Simulation summary

Q: What does r2SCAN+rVV10 give for BaTeF₆ in Fdd2, no. 43?
A: The atomic volume is 15.6 Å3/atom.
Experimentally, it has a volume of 16.11 Å³/atom (diffraction).